Simulation summary

With MACE-MPA-0 (machine-learned potential), we obtain for platinum lead silicide (Pt2PbSi2) [P63/mmc, #194] a wavenumber of the lowest-lying optical phonon at the Brillouin zone centre (negative if imaginary) of 37.47 1/cm.
In experiments on Ge2In2O7 (C2/m), the volume is 12.54 Å³/atom (diffraction). Calculations on cubic Ge2In2O7 with DFT-PBEsol yield an atomic volume of 10.6 Å³ per atom.
Calculations on scandium titanium phosphide (Sc3Ti5P8) [R-3m, #166] with PBEsol+DMFT yield a largest persistent d-electron local moment in the paramagnet of 0.178 Bohr magnetons, a largest unscreened (instantaneous) d-shell local moment of 1.592 Bohr magnetons and a quasiparticle mass renormalisation of 1.188.
With MS-PBEl, we obtain for ZrTaFe3Co intermetallic [R3m, #160] a magnetic moment of 0.00 μB/atom.
Calculations on Th4N2Bi2SO [C222] (+0.5% biaxial strain in the (100) plane) with DFT (r2SCAN) yield an atomic volume of 23.7 Å³ per atom.
Calculations on magnesium cerium neodymium silicide (Mg4CeNdSi4) [I4/mmm, #139] with HISS yield a calculated band-gap energy of 0.00 eV.
Calculations on niobium sulfide (NbS2) [P-6m2, #187] (under 2 GPa) with rev-vdW-DF2 yield an atomic volume of 19.7 Å³ per atom.
With DFT-PBEsol, we obtain for orthorhombic AgCNS ((001)-plane biaxial strain: +3%, cell clamped out of plane) a directionally averaged hole effective mass (harmonic mean) of 0.782 m_e, an E(ε) − E(0) of 2.182 meV/atom and a mean biaxial stress (tension positive) of 0.622 GPa.
Calculations on manganese chromium silicide (Mn4CrSi3) [I4/mcm, #140] with DFT-PBEsol yield a density of states N(E) averaged over approximately E_F ± 0.4 eV of 0.993 states/eV per atom, an electron spin polarization in an energy window around E_F of -0.51 % and a maximum site-projected spin moment of 1.061 Bohr magnetons.
With Stillinger-Weber (force field), we obtain for cadmium mercury zinc selenide (Cd2HgZnSe4) [Ima2, #46] a bulk elastic modulus of 57 GPa.
When SZn (P63mc) is measured, the band gap is 3.91 eV (2H, 2 K, gap at Gamma). With hybrid DFT (HSE06), we obtain for wurtzite SZn a calculated band-gap energy of 3.36 eV.
Calculations on LaPdInGa2 intermetallic [Imm2, #44] with BEEF-vdW yield an atomic volume of 22.5 Å³ per atom.
With SevenNet-0 (machine-learned potential), we obtain for strontium tin oxide (Sr2SnO4) [P21/c, #14] (uniaxially strained by -0.8% along [010]) an E(ε) − E(0) of 0.342 meV/atom and a longitudinal stress in uniaxial tension (+) or compression (−) of -0.811 GPa.
Calculations on barium scandium oxide (Ba3Sc4O9) [R-3, #148] with hybrid DFT (HSE06) yield a calculated minimum direct energy gap of 5.393 eV.
With hybrid DFT (HSE06), we obtain for B7N4P3 [I-4m2, #119] (uniaxially strained by +3% along [100]) a calculated band-gap energy of 1.39 eV.
Calculations on Ag2GeO4Pb [P-6m2, #187] with PET-OMat-S (machine-learned potential) yield an atomic volume of 16.6 Å³ per atom.